DFT results

At the HSEsol level, W10O29 in P2/m shows a lattice constant a of 11.961 Å, a unit cell dimension b of 3.749 Å, a c-axis length of 23.472 Å and an angle between the a and c axes of 94.37 degrees. As measured, W10O29 (P2/m) has a = 12.08, b = 3.782, c = 23.62 Å (polycrystal, powder X-ray diffraction, on the paper's own axes).

According to vdW-DF2, L12 Mn3Ir in Pm-3m has a lattice constant a of 3.777 Å. When Mn3Ir (Pm-3m) is measured, a = 3.778 Å (L12 ordered cubic).

At the OFR2 level, epsilon-FeSi in P213 shows a lattice constant a of 4.404 Å. When it is measured, a = 4.49 Å (B20, powder, mechanically alloyed, formed alongside B2 Fe(Al,Si)).

According to r2SCAN+D3, Er-211 (BaEr2CuO5) has a lattice constant a of 12.022 Å, a unit cell dimension b of 5.599 Å and a c-axis length of 7.041 Å. In the lab, it shows a = 12.12, b = 5.613, c = 7.093 Å (diffraction, on the paper's own axes).

According to r2SCAN+D3, rock-salt YbP has a lattice constant a of 5.570 Å. Measurements on it find a = 5.555 Å (NaCl type).

According to vdW-DF2, hexagonal Ce3Al has a lattice constant a of 7.026 Å and a c-axis length of 5.554 Å. Experiment gives it a = 7.04, c = 5.45 Å (hexagonal).

According to r2SCANh, hexagonal Mn5Si3 has a lattice constant a of 7.022 Å and a c-axis length of 4.875 Å. As measured, Mn5Si3 (P63/mcm) has a = 6.912, c = 4.812 Å.

According to revPBE, NaMgF3 in Pnma has a lattice constant a of 5.654 Å, a unit cell dimension b of 7.903 Å and a c-axis length of 5.523 Å. Experiment gives it a = 5.482, b = 7.644, c = 5.338 Å (150 K, diffraction, on the paper's own axes).

According to r2SCAN+D4, Au in Fm-3m has a lattice constant a of 4.109 Å. As measured, it has a = 4.08 Å (fcc).

At the LDA level, wurtzite-stannite Cu2MgSiS4 shows a lattice constant a of 7.446 Å, a unit cell dimension b of 6.280 Å and a c-axis length of 6.074 Å. Experimentally, it has a = 7.563, b = 6.448, c = 6.179 Å (single crystal, single-crystal X-ray diffraction, on the paper's own axes).

According to r2SCAN, Lu5Si3 in P63/mcm has a lattice constant a of 8.202 Å and a c-axis length of 6.144 Å. Experimentally, it has a = 8.2, c = 6.142 Å (diffraction).

According to SCAN, Laves phase CsBi2 in Fd-3m has a lattice constant a of 9.688 Å. In experiments on it, a = 9.76 Å (C15 Cu2Mg type).

At the rev-vdW-DF2 level, Rb4Ge(P2Se6)2 in Pca21 shows a lattice constant a of 14.193 Å, a unit cell dimension b of 7.234 Å and a c-axis length of 24.317 Å. In experiments on it, a = 14.188, b = 7.357, c = 24.291 Å (293 K, diffraction, on the paper's own axes).

According to optB86b-vdW, AgPd(IO3)3 in P-1 has a lattice constant a of 7.145 Å, a unit cell dimension b of 8.097 Å, a c-axis length of 8.504 Å, a unit-cell parameter α of 63.59 degrees, an angle between the a and c axes of 76.03 degrees and a lattice angle γ of 82.53 degrees.

At the HSE06+D3 level, alpha-SnO in P4/nmm shows a lattice constant a of 3.757 Å and a c-axis length of 4.658 Å. In experiments on it, a = 3.796 Å (litharge type (B10)).

According to PBEsol, A15 V3Ga in Pm-3n has a lattice constant a of 4.722 Å. Experimentally, it has a = 4.821 Å (SiCr3 type).

At the PBEsol level, orthorhombic SrZrO3 in Pnma shows a lattice constant a of 5.816 Å, a unit cell dimension b of 8.165 Å and a c-axis length of 5.760 Å. When SrZrO3 (Pnma) is measured, a = 5.817, b = 8.205, c = 5.796 Å (quoted experiment, on the paper's own axes).

At the vdW-DF-cx level, cubic Sc2O3 shows a lattice constant a of 9.809 Å. In experiments on it, a = 9.845 Å (cubic).

At the r2SCAN+D4 level, cerussite (PbCO3) shows a lattice constant a of 6.042 Å, a unit cell dimension b of 5.181 Å and a c-axis length of 8.519 Å. In experiments on it, a = 6.147, b = 5.183, c = 8.499 Å (diffraction, on the paper's own axes).

According to PBE+D3, orthorhombic HoFeO3 has a lattice constant a of 5.622 Å, a unit cell dimension b of 7.563 Å and a c-axis length of 5.226 Å. When HoFeO3 (Pnma) is measured, a = 5.591, b = 7.602, c = 5.278 Å (diffraction, on the paper's own axes).

According to r2SCAN-L, Pt2Si in I4/mmm has a lattice constant a of 3.965 Å and a c-axis length of 6.019 Å. In the lab, Pt2Si (I4/mmm) shows a = 3.948, c = 5.963 Å (diffraction).

According to SCAN, Mo2S3 in P21/m has a lattice constant a of 6.120 Å, a unit cell dimension b of 3.201 Å, a c-axis length of 8.690 Å and an angle between the a and c axes of 102.64 degrees.

According to HSEsol, YMnO3 in P63cm has a lattice constant a of 6.067 Å and a c-axis length of 11.316 Å. Measurements on YMnO3 (P63cm) find a = 6.154, c = 11.453 Å (200 K, diffraction).

According to rVV10, alpha-MnMoO4 has a lattice constant a of 10.507 Å, a unit cell dimension b of 9.502 Å, a c-axis length of 7.171 Å and an angle between the a and c axes of 106.95 degrees. In experiments on it, a = 10.469, b = 9.516, c = 7.143 Å (single crystal, single-crystal X-ray diffraction, on the paper's own axes).

At the revTPSS level, hexagonal NbB2 shows a lattice constant a of 3.098 Å and a c-axis length of 3.297 Å. Experiment gives NbB2 (P6/mmm) a = 3.086, c = 3.306 Å (AlB2 type, X-ray diffraction).

At the revPBE+D3 level, FeSi2 in Cmce shows a lattice constant a of 9.680 Å, a unit cell dimension b of 7.662 Å and a c-axis length of 7.694 Å. Measurements on it find a = 9.879, b = 7.799, c = 7.839 Å (on the paper's own axes).

At the revPBE level, EuTiO3 in Pm-3m shows a lattice constant a of 3.953 Å. In experiments on it, a = 3.905 Å (cubic perovskite).

At the LAK level, HoB2 in P6/mmm shows a lattice constant a of 3.297 Å and a c-axis length of 3.849 Å. In the lab, it shows a = 3.279, c = 3.811 Å (AlB2 type, high-pressure synthesis).

At the rev-vdW-DF2 level, Hf2Au in I4/mmm shows a lattice constant a of 3.227 Å and a c-axis length of 11.594 Å. Experimentally, it has a = 3.231, c = 11.606 Å (X-ray powder diffraction).

At the r2SCAN+U level, Mn3Al2Si3O12 garnet shows a lattice constant a of 11.623 Å. When it is measured, a = 11.62 Å (spessartine).

According to B3LYP, Sr(NO3)2 in Pa-3 has a lattice constant a of 7.923 Å. Experimentally, it has a = 7.826 Å (cubic).

At the SCAN level, Cs2AgVS4 in Fddd shows a lattice constant a of 5.810 Å, a unit cell dimension b of 14.093 Å and a c-axis length of 24.390 Å. When Cs2AgVS4 (Fddd) is measured, a = 5.846, b = 13.943, c = 24.241 Å (on the paper's own axes).